According to r2SCAN meta-GGA, the (110) surface of Hf3MnN in Cmcm (9.3 Å film) (remark: doubtful) has a density of electronic states g(E) within roughly 0.2 eV on either side of the Fermi level of 0.623 states/eV per atom, a spin polarization ratio near the Fermi energy of -0.78 % and a largest on-site spin moment of 3.973 μB.

According to DFT (PBEsol), Mo-site Sn (Sn_Mo) in A15 Mo3Ge (1 of 24 replaced) has a density of electronic states g(E) within roughly 0.4 eV on either side of the Fermi level of 0.540 states/eV per atom.

At the r2SCAN+D3(BJ) level, Bi substituting for Hf (site 2 of 3) in Hf3ZrS5Se3 in P3m1 (1 in 9) shows a unit-cell edge length a of 3.704 Å, a lattice parameter c of 23.98 Å, an average distance from the dopant site to its 6 nearest neighbors of 2.724 Å and an atomic volume change ΔΩ/Ω0 of 1.190 %.

According to HSE06 hybrid DFT, Ge-site Nb (Nb_Ge) in ilmenite-type MgGeO3 in R-3, no. 148 (1 of 8 replaced) has a calculated max. energy gap near EF of 3.872 eV, a calculated electronic gap between occupied and empty levels of 1.876 eV, a net spin magnetization integrated over the cell of 1 μB and a largest on-site spin moment of 0.741 μB. When undoped MgGeO3 (Pbca) is measured, the optical gap is 5.68 eV (polycrystal, 295 K, diffuse reflectance).

According to PET-MAD-S 1.6 (machine-learned potential), orthorhombic GaAl2In2P3S3 in Pmm2, no. 25 has a mean atomic volume of 23.2 Å³/atom.

At the DFT (PBEsol) level, a (10-10)-oriented film of Ti2WO6 (~13 Å thick, indexed on the ordered crystal's axes, outermost Ti replaced by Nb) shows an electron work function of 3.36 eV.

At the r2SCAN meta-GGA level, a tetragonal VN(110) slab in I41md, no. 109 (4.7 Å thick) shows an average nearest-neighbor distance ⟨dNN⟩ of 1.985 Å, a height difference between the highest and lowest nuclei in the film of 3.808 Å and a shortest interatomic distance d_min of 1.935 Å.

According to r2SCAN meta-GGA, N-site S (S_N) in orthorhombic Hf4BN2 in Cmcm, no. 63 (1 of 12 replaced) has a unit-cell edge length a of 3.289 Å, a unit cell dimension b of 10.63 Å, a lattice parameter c of 11.13 Å, an average distance from the dopant site to its 6 nearest neighbors of 2.427 Å and an atomic volume change ΔΩ/Ω0 of 2.159 %.

At the BEEF-vdW level, Te-site As (As_Te) (site 2 of 3) in orthorhombic Zn2Hg3Te5 in F222, no. 22 (1 of 15 replaced) shows a calculated electronic gap between occupied and empty levels of 0.000 eV.

At the r2SCAN+D3(BJ)-ATM level, double perovskite NaCs2SbCl6 in Fm-3m, no. 225 shows a calculated max. energy gap near EF of 3.382 eV and a calculated electronic gap between occupied and empty levels of 3.382 eV.

According to DFT-LDA, tetragonal Ga2Y8InMg5 in I4mm, no. 107 (dopants far apart) (remark: doubtful: it includes the strain energy of another functional's geometry) has an E_int of the pair (< 0 for attraction) of 0.038 eV.

At the N12-SX level, a two-dimensional crystal of trigonal TeP2O6F2 in P-3, no. 147 (2-layer stack) shows a valence band maximum below the vacuum level of 8.22 eV.

According to r2SCAN+rVV10, monoclinic CrCoS2Br2 in P21/m, no. 11 has a mean atomic volume of 20.9 Å³/atom.

At the r2SCAN meta-GGA level, triclinic Zn2Ag4YSr9 in P1, no. 1 (pair in the close arrangement) shows a minimum Y–Y separation of 3.534 Å.

According to vdW-DF-cx, the neutral Ir vacancy (V_Ir) in trigonal Al3NiIr2Y3 in P31m, no. 157 (periodic cell with 27 atoms) has a density of electronic states g(E) within roughly 0.4 eV on either side of the Fermi level of 0.656 states/eV per atom.

According to DFT (PBEsol), an orthorhombic InSnAgSe3(110) slab in Cmcm, no. 63 (11.3 Å thick) has a valence band maximum below the vacuum level of 5.33 eV.

According to DFT (PBEsol), orthorhombic Sn2Cu2AuPd in Imma, no. 74 has an E_mix (ref. PdCuSn and AuCuSn, both P4/nmm) of 3.782 meV atom⁻¹.

At the r2SCAN+SOC level, a tetragonal Au5Y4La(110) slab in P4/mmm, no. 123 (5.0 Å thick) shows a density of electronic states g(E) within roughly 0.2 eV on either side of the Fermi level of 0.874 states/eV per atom.

At the r2SCAN meta-GGA level, neutral antisite As on the Cu sublattice (As_Cu) (9-fold site) in tetragonal Cu8CaAs4 in I4/m, no. 87 (supercell size: 26 atoms, reference: pure elements) shows a defect formation enthalpy ΔHf of 1.52 eV.

According to r2SCAN meta-GGA, the neutral Pt vacancy (V_Pt) (site 3 of 5) in tetragonal Pt12Mg3Ge in P4/mmm, no. 123 (supercell size: 32 atoms, reference: pure elements) has a defect formation enthalpy ΔHf of 1.68 eV.

According to PET-MAD-S 1.6 (machine-learned potential), a neutral V vacancy (next to 2 C and 4 N) in Ti4V3C2N5 in P-1 (28-atom cell, from the pure elements) has a defect formation enthalpy ΔHf of 2.71 eV.

According to MS-B86bl, Sn-site Sb (Sb_Sn) (4-fold site) in orthorhombic Sn3Mg4Sr2Ge in C222, no. 21 (1 of 9 replaced) has a density of electronic states g(E) within roughly 0.4 eV on either side of the Fermi level of 0.223 states/eV per atom.

According to rVV10, rhombohedral VNb3Te8 in R-3m, no. 166 (remark: not the ground state; without LO-TO splitting) has a highest-frequency Γ mode without LO–TO splitting of 246 cm^-1.

At the r2SCAN+D3(BJ) level, monoclinic Bi3InSSeTe4 in Cm, no. 8 shows a density of 7.174 g/cm^3, an average nearest-neighbor distance ⟨dNN⟩ of 2.903 Å, a unit-cell edge length a of 20.21 Å, a unit cell dimension b of 4.260 Å, a lattice parameter c of 7.392 Å and a cell angle beta (conventional cell) of 97.40 degrees.